| crystal | symmetry | theory | result | experiment |
|---|---|---|---|---|
| InRhO3 | R-3 | HSE06 | calculated least direct gap 3.18 eV; calculated band gap with spin-orbit coupling 2.88 eV | - |
| Bi2O2Te | I4/mmm | HSE06 | calculated least direct gap 1.66 eV | - |
| PdRe2O8 | C2221 | vdW-DF3-opt2 | calculated least direct gap 1.38 eV | - |
| CsLa2Ag3Te5 | Cmcm | HSE06 | calculated least direct gap 2.03 eV | - |
| ScGaO3 | P63cm | HSE06 | calculated least direct gap 5.11 eV; calculated band gap with spin-orbit coupling 4.99 eV | - |
| Bi3NbO7 | P-1 | r2SCANh | calculated least direct gap 3.75 eV; calculated band gap with spin-orbit coupling 3.22 eV; density 8.47 g/cm³; energy above competing phases -1 meV/atom | - |
| Ru2HfGe | Fm-3m | HSE06 | calculated least direct gap 0.59 eV | - |
| GdBiV2O8 | I-4m2 | HSE06 | calculated least direct gap 4.48 eV | GdBiV2O8 (alloy, I41/amd): band gap = 2.6 eV (diffuse reflectance) |
| CaCuP | P63/mmc | HSE06 | calculated least direct gap 1.35 eV | - |
| lithium thioindate | P3m1 | HSE06 | calculated least direct gap 3.44 eV | LiInS2 (Pna21): band gap = 3.56 eV (298 K) |
| Cu8GeS6 | Pmn21 | HSEsol | calculated least direct gap 1.81 eV; density 5.37 g/cm³; energy above competing phases 26 meV/atom | density = 5.24 g/cm³ (α, experimental density) |
| In2MoO6 | P321 | r2SCAN | calculated least direct gap 2.43 eV | - |
| Ba2AuP | P21/m | HSE06 | calculated least direct gap 1.08 eV | - |
| copper aluminum disulfide | Pna21 | HSE06 | calculated least direct gap 3.30 eV; density 3.43 g/cm³; energy above competing phases -84 meV/atom | CuAlS2 (I-42d): density = 3.45 g/cm³; CuAlS2 (chalcopyrite, I-42d): band gap = 3.5 eV (direct) |
| Na3LiMg4Al2(PO4)6 | Cc | r2SCAN | calculated least direct gap 5.90 eV | - |
| PtGa2GeS4 | P1 | HSE06 | calculated least direct gap 2.22 eV | - |
| Cr2TiV2O10 | Pc | r2SCAN+U | calculated least direct gap 1.03 eV | - |
| Zn2(SeO3)F2 | Pnma | HSE06 | calculated least direct gap 6.12 eV; density 5.00 g/cm³; energy above competing phases -14 meV/atom | - |
| sodium auride | Fm-3m | r2SCANh | calculated least direct gap 2.28 eV; calculated band gap with spin-orbit coupling 1.52 eV; density 7.00 g/cm³; energy above competing phases 206 meV/atom | - |
| SrCu2O4 | Ibam | r2SCAN+U | calculated least direct gap 1.42 eV | - |
| lead(II) arsenate | P21/c | HSE06 | calculated least direct gap 4.74 eV | - |
| triclinic magnesium pyroborate | - | HSE06 | calculated least direct gap 7.27 eV | - |
| KCuSe4 | P213 | HSE06 | calculated least direct gap 2.17 eV; calculated band gap with spin-orbit coupling 2.13 eV | - |
| Li2CuNbSe2S2 | Cmm2 | HSE06 | calculated least direct gap 3.10 eV | - |
| silver tetraiodozincate | Fd-3m | r2SCAN+rVV10 | calculated least direct gap 1.61 eV | - |
| Ca7Si16O39 | R-3 | r2SCAN | calculated least direct gap 5.86 eV | - |
| AgAuGaAlTe4 | I-4 | HSE06 | calculated least direct gap 1.08 eV; density 6.23 g/cm³; energy above competing phases 13 meV/atom | - |
| ZnTe | F-43m | HSE06 | calculated least direct gap 2.32 eV; calculated band gap with spin-orbit coupling 2.02 eV | band gap = 2.26 eV (bulk), band gap = 2.25 eV (cubic, 300 K) |
| Zn3BeSe4 | P-43m | B3LYP | calculated least direct gap 2.98 eV; calculated band gap with spin-orbit coupling 2.84 eV; density 4.83 g/cm³; energy above competing phases 23 meV/atom | - |
| CsAgF2 | P4/mmm | r2SCAN | calculated least direct gap 2.51 eV | - |
| BaSrF4 | P4/mmm | HSE06 | calculated least direct gap 8.75 eV | - |
| AgScSe2 | I41/amd | HSE06 | calculated least direct gap 2.05 eV | - |